Calculated properties

As measured, PdTe2 (P-3m1) has a volume of 23.90 Å³/atom (113 K, diffraction). According to r²SCAN+SOC, PdTe₂ in P3̄m1, trigonal has a V/N of 25 Å^3/atom.
According to PET-OMat-S (machine-learned potential), NiCo₂Mo₃Si₃ in P3m1, trigonal (uniaxial strain ∥ [11̄00]: +1%) has a V/N of 14 Å^3/atom.
Experiment gives C6H4N2O (P21/c) at ambient pressure a volume of 10.66 Å³/atom (295 K, diffraction). At the r²SCAN+D3(BJ) level, C₆H₄N₂O in P2₁/c, monoclinic (at a pressure of 2 GPa) shows a V/N of 9 Å^3/atom.
According to MACE-MPA-0 (machine-learned potential), AuRh₈ in I4/mmm, tetragonal has a V/N of 14 Å^3/atom.
At the PET-OMat-S (machine-learned potential) level, FeMnYSi₂ in F222, orthorhombic shows a V/N of 15 Å^3/atom.
As measured, C28H16N2 (C2/c) at ambient pressure has a volume of 10.38 Å³/atom (190 K, diffraction). At the vdW-DF2 level, C₂₈H₁₆N₂ in C2/c, monoclinic (at a pressure of 1.5 GPa) shows a V/N of 10 Å^3/atom.
At the rev-vdW-DF2 level, Mg₂SOCl₂ in C2, monoclinic shows a V/N of 19 Å^3/atom.
At the EAM (force field) level, W5Ni in Cmmm shows a V/N of 15 Å^3/atom.
At the SevenNet-l3i5 (machine-learned potential) level, IrNbTa in Fmmm, orthorhombic shows a V/N of 18 Å^3/atom.
At the PET-OMAD-S (machine-learned potential) level, V₃Ta₃N₁₀ in Amm2, orthorhombic shows a V/N of 12 Å^3/atom.
At the DFT-PBEsol level, AlCo₇ in Fm3̄m, cubic shows a V/N of 11 Å^3/atom.
At the PET-OMat-S (machine-learned potential) level, MnPt7Si2 in I4/mmm shows a V/N of 16 Å^3/atom.
At the DFT (r2SCAN) level, CuGeSiP₃ in Cm, monoclinic (Cm chemical order, 57% hetero-pairs) shows a V/N of 18 Å^3/atom.
At the DFT-PBEsol level, D022 GaMn₃ (remark: not the ground state) shows a V/N of 12 Å^3/atom.
According to WC, AgSc₂CSn in P4/mmm, tetragonal has a V/N of 17 Å^3/atom.
At the PET-OMAD-S+D3(BJ) (machine-learned potential) level, SnMg₂Se₄ in Fd3̄m, cubic (-0.8% biaxial strain parallel to (001)) shows a V/N of 23 Å^3/atom.
According to r²SCAN+rVV10, CoPd2CuSn4 in P3m1 has a V/N of 19 Å^3/atom.
At the DFT (r2SCAN) level, TiCrC in R3m shows a V/N of 11 Å^3/atom.
According to PET-OMat-S (machine-learned potential), MoNbF₆ in Fm3̄m, cubic has a V/N of 18 Å^3/atom.
According to SevenNet-l3i5 (machine-learned potential), Au₃Li₂Er in P4/mmm, tetragonal (remark: not the ground state) has a V/N of 19 Å^3/atom.
According to r²SCAN+D3(BJ), Sn₃Se₄Te₂ in P6̄m2, hexagonal has a V/N of 28 Å^3/atom.
According to r²SCAN+D3(BJ), HfSe3 in P21/m (-1% biaxial strain in the (001) plane) has a V/N of 23 Å^3/atom.
According to HSE06+D3, ordered Mg₁.₅Zn₀.₅SnO₃ in P4mm, tetragonal (at a pressure of 1.5 GPa) has a V/N of 15 Å^3/atom.
According to PET-OMAD-S (machine-learned potential), Al₂Pd₂La in P4/nmm, tetragonal (+1% biaxial strain parallel to (001)) has a V/N of 19 Å^3/atom.
When PbSr2O4 (Pbam) is measured, the volume is 15.47 Å³/atom (diffraction). At the TM level, PbSr₂O₄ in Cmce, orthorhombic shows a V/N of 16 Å^3/atom.
According to MACE-MPA-0 (machine-learned potential), Al₂Ti₆O in P3̄m1, trigonal (at a pressure of 9 GPa) has a V/N of 14 Å^3/atom.
At the hybrid DFT (HSE06) level, Ni₆Rh₃V₂Ta in C2/m, monoclinic (+3% biaxial strain parallel to (100)) shows a V/N of 13 Å^3/atom.
According to DFT-PBEsol, AlIn₂PAs₂ in P3m1, trigonal has a V/N of 25 Å^3/atom.
At the BEEF-vdW level, Pd2Al in C2/m shows a V/N of 15 Å^3/atom.
According to r²SCAN+rVV10, ordered Sn₀.₅Si₀.₅C₃ in Amm2, orthorhombic (uniaxial strain ∥ [010]: -1%) has a V/N of 16 Å^3/atom.
According to WC, TiMnF₆ in Fm3̄m, cubic has a V/N of 16 Å^3/atom.
According to SevenNet-l3i5 (machine-learned potential), Sn₂Cd₂MgS₅ in R3̄m, rhombohedral has a V/N of 22 Å^3/atom.